Crystal & Symmetry & System & Method & Remark & Result & observed \\
\hline
RbCd$_2$AsSe & I$\bar{4}$m2 & - & PBE0 & doubtful: the step to a band edge, which was taken from another method's bands, may not hold here & theoretical band gap 0.00 eV & - \\
AuScO$_3$ & C2/c & - & SevenNet-0 (machine-learned potential) & - & formation energy per atom -1.76 eV per atom & - \\
Au2TaNbS6 & Pmc21 & - & HSE06 & - & theoretical E$_g$ (direct) 0.917 eV & - \\
anatase TiO$_2$ & - & +3% biaxial strain in (001), no Poisson relaxation & HSE06 & - & theoretical E$_g$ (direct) 3.797 eV & unstrained TiO2 (anatase, I41/amd): smallest direct gap 3.98 eV (experiment quoted from earlier work) \\
InAl$_2$As$_3$ & P3m1 & lattice fixed to that of InAl$_2$Sb$_3$ & HSE06 & - & theoretical band gap 0.19 eV & - \\
half-Heusler HfNiSi & - & +1.5% (001) biaxial strain & GGA-PBE & doubtful & conduction-band effective mass 0.74 m0 & - \\
Cd$_3$Zn$_2$S$_3$Se$_2$ & Cm & +1.5% strain applied along the [001] axis & Stillinger-Weber (force field) & - & strain energy E$_s$ 1.678 meV atom⁻¹; uniaxial stress σ (positive in tension) 1.496 GPa & - \\
CsCl-type CoTi & - & - & GGA-PBE & - & magnetic moment per atom 0.44 Bohr magnetons per atom & - \\
Fe$_2$Co$_3$Ni$_3$ & Pmmm & +1.5% (001) biaxial strain & GGA-PBEsol & - & D(E) averaged from about 0.2 eV below to about 0.2 eV above E$_F$ 0.849 states/eV per atom; near-E$_F$ spin polarization -57.84 %; largest on-site spin moment 2.646 Bohr magnetons; strain energy E$_s$ 3.035 meV atom⁻¹; average of the two in-plane principal stresses (tension taken as positive) 3.251 GPa & - \\
Sr$_2$ZrSnO$_6$ & P4/m & +0.5% (110) biaxial strain & rigid-ion Morse (force field) & - & average volume per atom 13.9 Å3/atom & - \\
VRuNb$_2$O$_8$ & Immm & -2% (001) biaxial strain & MACE-MPA-0 (machine-learned potential) & - & average volume per atom 11.2 Å3/atom & - \\
ZrTi$_3$O$_8$ & Cm & +3% (010) biaxial strain & GGA-PBEsol & - & unit cell dimension a 10.88 Å; lattice constant b 3.747 Å; unit-cell parameter c 7.879 Å; crystallographic density D$_x$ 4.014 g/cm^3; nearest-neighbor distance averaged over all atoms 1.924 Å; min. Ti–1NN distance 1.866 Å & - \\
Cs$_2$MgH$_2$F$_2$ & I4/mmm & - & GW (G₀W₀@PBEsol) & - & theoretical band gap 6.23 eV & - \\
Y$_2$TaNbO$_8$ & C2 & -1.2% strain applied along the [100] axis & GGA-PBEsol & - & first-shell Nb bond distance (max.) 1.947 Å; avg. transverse strain ε$_T$ 0.408 % & - \\
stannite Cu$_2$ZnSnS$_4$ & - & +1.6% strain applied along the [001] axis & HSE06 & - & theoretical E$_g$ (direct) 1.186 eV & - \\
GaAlN$_2$ & P4/mmm & +0.8% (001) biaxial strain & WC & - & strain energy E$_s$ 1.262 meV atom⁻¹ & - \\
CrMnPt$_2$Cd$_2$ & Pm & - & PET-OMat-S (machine-learned potential) & - & formation energy per atom 0.12 eV per atom & - \\
Ti$_2$Ag & I4/mmm & -1% (001) biaxial strain & GGA-PBE & - & D(E) averaged from about 0.2 eV below to about 0.2 eV above E$_F$ 0.759 states/eV per atom; Fermi velocity averaged over the Fermi surface 3.213 10⁵ m/s & - \\
CuPt-ordered InGaP2 & R3m & at 0.5 GPa & MACE-MPA-0 (machine-learned potential) & - & minimum optical phonon frequency ω$_{min}$ at the Γ point (imaginary modes negative) 67.40 cm⁻¹ & - \\
InGa5As6 & P3m1 & - & GGA-PBEsol & - & formation energy per atom -0.27 eV per atom & - \\
CdGeAs$_2$ & Aem2 & - & r²SCAN & - & first-shell Cd bond distance (max.) 2.690 Å & - \\
Ge3Si3N8 & P-6 & +1.5% biaxial strain in the (0001) plane & HSE06@PBE & - & theoretical band gap 4.40 eV & - \\
PbTiO3 & Amm2 & -2% biaxial strain in the (001) plane & GGA-PBE & - & first-shell Ti bond distance (max.) 1.949 Å; strain perpendicular to the (001) plane 1.557 % & - \\
CaBiI & Fmmm & at p = 6 GPa & MACE-MPA-0 (machine-learned potential) & doubtful: it relaxed to a cell whose proportions differ from the given one's by over 8% & average volume per atom 30.0 Å3/atom & - \\
HfZr$_2$S$_6$ & P$\bar{3}$m1 & - & rev-vdW-DF2 & - & average volume per atom 18.9 Å3/atom & - \\
Bi$_5$AsSe$_4$Te$_5$ & P3m1 & - & SevenNet-0+D3(BJ) (machine-learned potential) & - & formation energy per atom -0.27 eV per atom & - \\
WMoS$_4$ & - & isolated sheet, strained -0.5% along both in-plane axes & MACE-MPA-0+D3(BJ) (machine-learned potential) & without LO-TO splitting & highest optical phonon frequency at Γ 455 cm⁻¹ & - \\
TaNbC$_2$ & P$\bar{6}$ & at p = 7.5 GPa & RPBE & - & D(E) averaged from about 0.4 eV below to about 0.4 eV above E$_F$ 0.521 states/eV per atom & - \\
c-Zr3N4 & I-43d & - & GGA-PBE & - & formation energy per atom -1.74 eV per atom & - \\
PtNiSi$_2$ & Pmn2$_1$ & lattice fixed to that of PtPdSi$_2$ & LDA (VWN) & - & D(E) averaged from about 0.2 eV below to about 0.2 eV above E$_F$ 0.327 states/eV per atom & - \\
Al2AsSb & Cm & Cm order with 50% unlike pairs & GGA-PBEsol & - & formation energy per atom -0.23 eV per atom & - \\
TaNb$_2$P$_3$ & Immm & - & MACE-MPA-0 (machine-learned potential) & - & minimum optical phonon frequency ω$_{min}$ at the Γ point (imaginary modes negative) -80.68 cm⁻¹ & - \\